DFT results

According to RPBE//rev-vdW-DF2, the (111) surface plane of Ni2 Si1 (#62) (outer planes as cut: Si/Si/Ni2/Si at depths of 0.0/0.2/0.4/0.6 Å, axes: 5.0 × 3.7 × 7.0 Å) (remark: not checked against measurements) has a work function of 4.6 eV. Experiment gives Ni2 Si1 (Pnma) a work function of 4.9 eV.
According to RPBE//rev-vdW-DF2, the (331) surface plane of Co1 Si2 (#225) (outer planes as cut: Co/Si/Si/Co at depths of 0.0/0.3/0.9/1.2 Å) (remark: not checked against measurements) has a work function of 4.4 eV. As measured, Co1 Si2 (Fm-3m) has a work function of 4.4 eV (approximate mid-value of reported values).
According to RPBE//rev-vdW-DF2, the (311) surface plane of Al2 Pt1 (#225) (outer planes as cut: Al/Pt/Al/Al at depths of 0.0/0.4/0.9/1.8 Å) (remark: not checked against measurements; the surface reconstructs far from this termination) has a work function of 4.2 eV.
According to LDA on rescaled PBEsol geometries, the (01-14) surface of Ru (P63/mmc) (unreconstructed, vicinal to (0001)) (remark: not checked against measurements) has a work function of 4.9 eV. As measured, Ru (hcp, P63/mmc) has a work function of 4.52 eV (photoelectric).
According to PBEsol, the (401) surface plane of Al1 Ni1 (#221) (unreconstructed stepped surface with Al-terminated (100) terraces, edge termination favoured by PBEsol at midpoint chemical potentials, minimum coordination number 8 (on Al), Al-deficient by 0.5 atoms per period vs. bulk and terraces) (remark: not checked against measurements) has a work function of 4.2 eV. Measurements on Al1 Ni1 (CsCl structure (B2), Pm-3m) find a work function of 4.81 eV ((110) face, photoemission low-energy cutoff).
At the optB88-vdW//rev-vdW-DF2 level, the (310) surface plane of Al1 Cu1 (#12) (outer planes as cut: Cu/Al/Cu/Al at depths of 0.0/0.2/0.6/0.9 Å, axes: 12.1 × 4.1 × 6.9 Å) (remark: not checked against measurements) shows a work function of 4.8 eV.
At the r²SCAN+rVV10 on rescaled PBEsol geometries level, the (501) surface plane of Cu (#225) (unreconstructed (100) vicinal) (remark: not checked against measurements) shows a work function of 4.5 eV. Experimentally, Cu (Fm-3m) has a work function of 4.7 eV (approximate value, photoelectric).
According to RPBE on rescaled PBEsol geometries, the (110) surface plane of Al1 Ru1 (#221) (no reconstruction) (remark: not checked against measurements) has a work function of 4.6 eV.
At the optB88-vdW//rev-vdW-DF2 level, the (111) surface plane of Al1 Ir1 (#221) (outer planes as cut: Al/Ir/Al/Ir at depths of 0.0/0.9/1.7/2.6 Å) (remark: not checked against measurements) shows a work function of 4.8 eV.
At the r²SCAN+rVV10 on rescaled PBEsol geometries level, the (3 -1 1) surface of Ir (Fm-3m) (unreconstructed, vicinal to (100)) (remark: not checked against measurements) shows a work function of 5.4 eV.
At the r²SCAN+rVV10//rev-vdW-DF2 level, the (101) surface plane of Al3 V1 (#139) (outer planes as cut: V/Al/Al/Al at depths of 0.0/0.9/1.7/2.6 Å, axes: 3.8 × 3.8 × 8.3 Å) (remark: not checked against measurements) shows a work function of 3.7 eV.
At the optB88-vdW//rev-vdW-DF2 level, the (001) surface plane of Si2 Zr1 (#63) (axes: 3.7 × 14.8 × 3.7 Å) (remark: not checked against measurements) shows a work function of 4.5 eV. Measurements on Si2 Zr1 (Cmcm) find a work function of 3.8 eV (298 K).
At the rev-vdW-DF2 level, the (103) surface plane of Al3 Zr1 (#139) (outer planes as cut: Zr/Al/Zr/Al at depths of 0.0/0.5/0.9/1.3 Å, axes: 4.0 × 4.0 × 17.3 Å) (remark: not checked against measurements) shows a work function of 3.6 eV. Measurements on Al3 Zr1 (phase not stated) find a work function of 3.31 eV (1400 K, approximate).
At the rev-vdW-DF2 level, the (103) surface plane of Mo1 Si2 (#139) (axes: 3.2 × 3.2 × 7.9 Å) (remark: not checked against measurements) shows a work function of 4.8 eV. Measurements on Mo1 Si2 (I4/mmm) find a work function of 4.73 eV.
According to rev-vdW-DF2, the (310) surface of CoSi (P213) (outer planes as cut: Si/Co/Co/Si at depths of 0.0/0.1/0.2/0.3 Å) (remark: not checked against measurements) has a work function of 5.0 eV. Experimentally, CoSi (P213) has a work function of 4.87 eV (polycrystal).
At the r²SCAN+rVV10//rev-vdW-DF2 level, the (110) surface plane of Si1 Ti1 (#62) (outer planes as cut: Si/Si/Ti/Ti at depths of 0.0/0.3/0.7/1.2 Å, axes: 6.5 × 3.6 × 5.0 Å) (remark: not checked against measurements) shows a work function of 5.1 eV.